First-principles data

At the r²SCAN level, Ba2RhPtIn4 [Amm2] shows a Vzz(Pt) of 24.4 ×10²¹ V/m² and an EFG asymmetry parameter η at the Pt site of 0.12.
According to r²SCAN, the 197Au Mössbauer effect in Ni5Pt4Au [P4/mmm] has a QS(Au) of 0.72 mm/s, a Vzz(Au) of 6.83 ×10²¹ V/m² and an EFG asymmetry parameter η at the Au site of 0.00.
At the r2SCAN+rVV10 level, HgCdSeS [R3m] shows a Vzz(Hg) of -3.16 ×10²¹ V/m², an EFG asymmetry parameter η at the Hg site of 0.00, a size of the Hg NMR quadrupolar coupling CQ of 29.6 MHz and a highest NQR transition frequency for Hg of 14.8 MHz.
At the r²SCAN level, FeCo3Al4 [P4/mmm] (remark: The state that began with all its spins parallel has moments of quite other sizes and reversed spins on Co2, and lies 17 meV per spin above this order in r2SCAN, which is far more than spins in those directions do in the model. So its spins don't follow the model, and none of these values can be relied on) shows a Weiss constant θ of 5560 K.
According to HSE06 + spin-orbit coupling, electrons as charge carriers in caesium thiocyanate [Pnma] has a S (600 K, doping 1e+18 cm⁻³) of -696 uV/K, a S (600 K, doping 1e+19 cm⁻³) of -498 uV/K, a S (600 K, doping 1e+20 cm⁻³) of -301 uV/K and a S (600 K, doping 1e+21 cm⁻³) of -121 uV/K.
At the r2SCAN with HSE06 band edges level, Cl on O's site in Nb2O2(SO4)3 [Pna21] (site 4a at 0.12 0.65 0.23, in the growth that favours it most) shows a formation energy ΔEf with the Fermi level at the center of the bandgap of 0.21 eV.
At the r2SCAN+rVV10 and r2SCAN level, C12H14N4 [P-1] shows an electron polaron effective mass of 2.2 m_e and a hole-polaron mass m_pol of 4.4 m_e.
At the r2SCAN + spin-orbit coupling level, electrons in Bi2In2Se5 [P-3m1] (remark: The undoped crystal's own electrons and holes change the coefficient by 10 μV/K or more up to 10²¹ per cm³ at 300 K, up to 10²¹ at 600 K and up to 10²¹ at 900 K, and the second set's often at heavier doping and lower temperature too. Those values, of which some even have their sign reversed, hang on the overlap, and on giving electrons and holes the same relaxation time. r2SCAN can close a real gap. HSE06 gives these bands no gap) shows a maximum S²σ/τ at 300 K of 4.4 ×10¹⁰ W/(m K² s) and a maximum S²σ/τ at 600 K of 9.8 ×10¹⁰ W/(m K² s).
According to r²SCAN, Na3VOS3 [Cmc21] (300 K) has a 100 × τ_4ph⁻¹/τ_total⁻¹ for heat-carrying modes of 14 and an off-diagonal contribution to lattice thermal conductivity in percent of 17.
According to r²SCAN, Cs2MnVSe4 [Fddd] has an antiferromagnetic ordering temperature of 25 K, a T_ord (mean field) of 251 K, a Weiss constant θ of 16 K and a bandwidth of spin-wave excitations of 218 meV.
According to r²SCAN, BaAuIn2Sn [I4mm] has a size of the Au NMR quadrupolar coupling CQ of 83.8 MHz and a highest NQR transition frequency for Au of 41.9 MHz.
According to r²SCAN, Ir2AgZn3 [Cmmm] has a Vzz(Ir) of -5.62 ×10²¹ V/m², an EFG asymmetry parameter η at the Ir site of 0.12, a size of the Ir NMR quadrupolar coupling CQ of 111 MHz and a highest NQR transition frequency for Ir of 55.6 MHz.
According to r²SCAN, the 193Ir Mössbauer effect in La2IrB10 [Pbam] has a QS(Ir) of -0.91 mm/s, a Vzz(Ir) of -5.65 ×10²¹ V/m² and an EFG asymmetry parameter η at the Ir site of 0.54.
At the r2SCAN with HSE06 band edges level, a W-for-Sb substitution in Li3Zn2SbO6 [C2/m] shows a (+/0) CTL above the VBM of 3.64 eV, a (+/0) CTL below the CBM of 0.91 eV and a (0/-) CTL below the CBM of 0.24 eV.
At the r²SCAN level, the 193Ir Mössbauer effect in NiIrAu [P4/nmm] shows a QS(Ir) of 0.14 mm/s, a Vzz(Ir) of 0.90 ×10²¹ V/m² and an EFG asymmetry parameter η at the Ir site of 0.00.
At the PBE0 level, L12 ScPt3 shows an E_form of -1.18 eV per atom. When ScPt3 (Pm-3m) is measured, the formation enthalpy is -380 kJ/mol.